Gd10RuAl3 (P63/mmc): calculated and measured properties

Lattice constant c
- calculated, PBE+U: 9.727 Å
- expt.: 9.65 Å (X-ray diffraction)

Lattice constant a
- calculated, PBE+U: 9.688 Å
- expt.: 9.59 Å (X-ray diffraction)